ScBi₂SbS₆ in P1, triclinic, +2.4% uniaxial strain along [001], other dimensions held by SCAN → theoretical min. direct gap 1.986 eV
Mg₂SnGeAs₄ in I4̄, tetragonal, on the lattice of Cd2SnGeAs4 by HSE06 → theoretical min. direct gap 1.259 eV
Sr₂HfO₄ in Pbam, orthorhombic, +1.5% biaxial strain in the (001) plane by r2SCAN → strain energy 5.135 meV atom⁻¹, average in-plane normal stress (+ tensile, − compressive) 3.613 GPa
K₂BeO₂ in I4/mmm, tetragonal by MACE-MPA-0 (machine-learned potential) → min. optical phonon freq. at Γ (imag. as negative) 74.15 cm⁻¹
CdBe4S2Se3 in Imm2 by PBEsol (remark: without LO-TO splitting) → highest-frequency Γ mode without LO–TO splitting 597 cm⁻¹
2H-AgAlO₂, +3% uniaxial strain along [0001] by GLLB-SC → theoretical Eg 2.2 eV; vs expt.: unstrained AgAlO2 (orthorhombic β, Pna21): band gap = 2.95 eV
alpha-Sn by PBEsol → K0 42 GPa; vs expt.: bulk modulus = 43 GPa (diamond cubic (alpha))
Zr₃TaC₂N₂ in R3̄m, rhombohedral, +3% biaxial strain in the (0001) plane, other dimensions held by PET-OMat-S (machine-learned potential) → min. optical phonon freq. at Γ (imag. as negative) 92.91 cm⁻¹
SrPtAs in P6̄m2, hexagonal by PBEsol → formation energy per atom -1.0 eV/atom
B3 MgTe, +2.4% biaxial strain in the (001) plane, other dimensions held by TASK → theoretical Eg 4.4 eV; vs expt.: unstrained MgTe (F-43m): band gap = 3.5 eV (quoted in the Experimental column of Table 1)
BaCrO3 in Pm-3m, on the lattice of BaMoO3 by r2SCAN → net magnetization 0.4 Bohr magnetons per atom
SrTiF₆ in R3̄m, rhombohedral by PBEsol → volume 13 Å^3/atom
rock-salt BaTe in Fm-3m, +1.5% biaxial strain in the (110) plane by PET-OMat-S (machine-learned potential) → volume 45 Å^3/atom; vs expt.: unstrained BaTe (Fm-3m): volume = 42.62 Å³/atom (diffraction)
Pb2HgSnTe4 in P4mm by LDA → K0 51 GPa
WV₂ in Fd3̄m, cubic by PET-OMAD-S (machine-learned potential) → Hill shear modulus 83.24 GPa, isotropic Young's modulus in the Voigt–Reuss–Hill (VRH) scheme 222.8 GPa, elastic constant C11 353.2 GPa, elastic constant C12 168.1 GPa, elastic constant C44 77.57 GPa, VRH Poisson's ratio 0.338
In₆N₃PAs₂ in P31m, trigonal by r2SCAN → formation energy per atom 0.0 eV/atom
RbK₃Zn₂As₂H₂ in Pm, monoclinic, -3.6% uniaxial strain along [001] by PBEsol → volume 25 Å^3/atom
AgAl₄ in R3̄m, rhombohedral by r2SCAN → cell parameter a 2.873 Å, c 33.97 Å, ρ 4.426 g/cc, average nearest-neighbor distance 2.804 Å
NaLiBeS₂ in Ima2, orthorhombic by r²SCAN+D3(BJ) → one-third of the trace of the high-frequency dielectric tensor 3.967, static refractive index n(0) averaged over directions 1.992
TiTaCr₄ in F4̄3m, cubic by PBEsol → min. optical phonon freq. at Γ (imag. as negative) 177.0 cm⁻¹
Ru2CoAl3 in P4/mmm by HSE06 → elastic constant C33 392.7 GPa, elastic constant C44 130.8 GPa, VRH Poisson's ratio 0.243, vL (polycrystal) 7.196 km s⁻¹, polycrystalline transverse sound velocity 4.193 km s⁻¹, Debye temperature ΘD from the average sound velocity 596.0 K
kesterite-type Cu₂ZnSnSe₄, -1% biaxial strain in the (001) plane by r2SCAN → volume 23 Å^3/atom; vs expt.: unstrained Cu2ZnSnSe4 (I-42m): volume = 22.93 Å³/atom (diffraction)
CuCdAlTe₃ in Cm, monoclinic by LDA → volume 28 Å^3/atom
HgGaAlS₃Se in P1, triclinic, -2% biaxial strain in the (010) plane by r2SCAN → maximum first-shell Hg–neighbour separation r_max 2.634 Å, out-of-plane strain ε⊥ for the (010) orientation 1.768 %
vacancy-ordered double perovskite Rb₂SnBr₆ by HSE06 → theoretical Eg 2.6 eV
K2SrCd2S4 in C2/m by HSE06 (remark: doubtful: it includes the strain energy of another functional's geometry) → formation energy per atom -1.3 eV/atom
Zr4Si2CN in P-3m1 by PBEsol → N(E) within ~0.2 eV of EF 0.358 states/eV per atom
Al₄As₂PSb in I4̄, tetragonal by AM05 → volume 24 Å^3/atom
InAl₂BN₄ in P4̄2m, tetragonal, +3.6% uniaxial strain along [001], other dimensions held by PBEsol → theoretical Eg 1.9 eV
Cd₃ZnSeTe₃ in R3m, rhombohedral by PET-OMAD-S (machine-learned potential) (remark: without LO-TO splitting) → highest-frequency Γ mode without LO–TO splitting 212 cm⁻¹
Pd₈Te in I4/mmm, tetragonal, +2% uniaxial strain along [001], other dimensions held by r2SCAN → N(E) within ~0.2 eV of EF 0.996 states/eV per atom, strain energy 3.616 meV atom⁻¹, uniaxial stress (tension positive) 3.643 GPa
SiP in C2/m, monoclinic by rVV10 (remark: without LO-TO splitting) → highest-frequency Γ mode without LO–TO splitting 526 cm⁻¹; vs expt.: SiP (Cmc21): highest zone-centre phonon = 554 cm⁻¹ (polarised Raman)